Q: What does HISS give for Y2NiO4 (I4/mmm)?
A: The magnetic moment per atom is 0.00 Bohr magnetons per atom.

Q: What does DFT-HSE06 give for BaCaRuAlO6 (F-43m) (remark: not the ground state)?
A: The lattice parameter a is 7.722 angstrom, the ρ is 5.791 g/cc and the mean nearest-neighbour (NN) spacing is 2.085 angstrom.

Q: What does DFT-r2SCAN give for Ba2HfNbO6 (Fm-3m) (+3% biaxial strain in the (111) plane, other dimensions held)?
A: The DOS within ~0.2 eV of EF is 0.269 states/eV per atom and the half-trace of the in-plane stress tensor (compression negative) is 10.90 GPa.

Q: What does DFT-PBEsol give for In2S3 (R-3c) (+1.5% uniaxial strain along [0001])?
A: The effective mass of electrons is 0.07 m₀.

Task: estimate the MACE-MPA-0 (machine-learned potential) result for Fe7InAl4 (P-3m1) (remark: without LO-TO splitting).
Answer: highest Γ-point phonon frequency 315 1/cm

Task: estimate the vdW-DF3-opt1 result for PrMo2Si2C (P4/mmm) (-2.25% biaxial strain in the (001) plane).
Answer: DOS within ~0.2 eV of EF 0.541 states/eV per atom, strain energy 23.54 meV/atom and half-trace of the in-plane stress tensor (compression negative) -10.68 GPa

Task: estimate the DFT-r2SCAN result for ScCrO4 (I41/amd) (spins ferromagnetic).
Answer: magnetic moment per atom 0.17 Bohr magnetons per atom

Q: What does DFT-PBEsol give for Hf2NiAl3 (R-3m)?
A: The ΔHf is -0.54 eV/atom.

Task: estimate the DFT-PBEsol result for PrPd2In (Fm-3m).
Answer: cell volume per atom 19.6 Å3/atom

Q: What does PBEsol+SOC give for RuRhCo4 (C2/m)?
A: The DOS within ~0.2 eV of EF is 1.499 states/eV per atom, the maximum site-projected spin moment is 1.874 μB and the maximum absolute local orbital moment is 0.104 μB.

Task: estimate the MACE-MPA-0 (machine-learned potential) result for AgCu7 (Fm-3m).
Answer: GH 44.97 GPa, Hill-averaged Young's modulus 120.4 GPa, c11 154.0 GPa, c12 109.6 GPa, c44 71.86 GPa and Poisson's ratio (Voigt–Reuss–Hill average) 0.339

Task: estimate the DFT-r2SCAN result for Cs2NaCoC6N6 (Fm-3m) (+3.6% biaxial strain in the (001) plane).
Answer: cell volume per atom 21.3 Å3/atom

Task: estimate the DFT-PBEsol result for Ba2Zr2N5 (P4/mmm).
Answer: bulk modulus B 110 GPa

Task: estimate the DFT-PBEsol result for Ni5Al3 (P3m1).
Answer: ρ 6.522 g/cc, mean nearest-neighbour (NN) spacing 2.430 angstrom, lattice parameter a 2.641 angstrom, c-axis lattice parameter 15.78 angstrom and ⟨dNN⟩ (Ni site, 12-fold coordination) 2.545 angstrom
Experiment gives Ni5Al3 (Cmmm) a density of 6.7 g/cm³.

Task: estimate the SCAN+rVV10 result for RbLiPtF6 (P-31c) (remark: doubtful: it includes the strain energy of another functional's geometry).
Answer: ΔHf -2.39 eV/atom

Task: estimate the LDA+SOC result for HfNbC2 (P4/mmm).
Answer: DOS within ~0.2 eV of EF 0.308 states/eV per atom and mean carrier speed at the Fermi energy 6.868 10⁵ m/s

Q: What does r2SCAN+D3(BJ) give for InGeTe3 (R-3)?
A: The cell volume per atom is 31.8 Å3/atom.

Task: estimate the BEEF-vdW result for HfTa2Pt2S10 (C2/m) (+4.5% biaxial strain in the (001) plane, other dimensions held).
Answer: DOS within ~0.4 eV of EF 0.355 states/eV per atom

Q: What does MACE-MPA-0 (machine-learned potential) give for PbBi3O7 (C2221)?
A: The cell volume per atom is 15.7 Å3/atom.

Task: estimate the DFT-PBEsol result for silicon carbide (P3m1) (-2% uniaxial strain along [1-100]).
Answer: cell volume per atom 10.2 Å3/atom
Experiment gives unstrained SiC (R3m) a volume of 10.35 Å³/atom (diffraction).

Q: What does PBEsol+DMFT give for MnCo4Pt (P2/m) (+4.5% uniaxial strain along [100])?
A: The largest local d moment surviving at long times in the paramagnet is 3.282 μB and the largest unscreened (instantaneous) d-shell local moment is 3.513 μB.

Q: What does DFT (LDA) give for PdNO2F6 (Cmmm)?
A: The magnetic moment per atom is 0.06 Bohr magnetons per atom.

Task: estimate the HSE12 result for Re3Ir (Pm-3m) (+2% biaxial strain in the (001) plane).
Answer: computed VBM–CBM gap 0.00 eV

Q: What does DFT-r2SCAN give for WCu2Zn (P4/mmm)?
A: The DOS within ~0.2 eV of EF is 0.335 states/eV per atom, the GH is 78.28 GPa, the Hill-averaged Young's modulus is 205.7 GPa, the c11 is 317.0 GPa, the c12 is 117.2 GPa and the c13 is 149.6 GPa.